Computed values

In experiments on AgAlS2 (P3m1), the volume is 18.14 Å³/atom (diffraction). Calculations on AgAlS2 (P4_2/m) with PBEsol+D3(BJ) (remark: doubtful: it relaxed to a cell whose proportions differ from the given one's by over 8%) yield a volume of 22.9 Å³ per atom.

With TM, we obtain for InAl3P3As (Pmm2) (+0.75% equibiaxial strain in (001)) a volume of 22.1 Å³ per atom.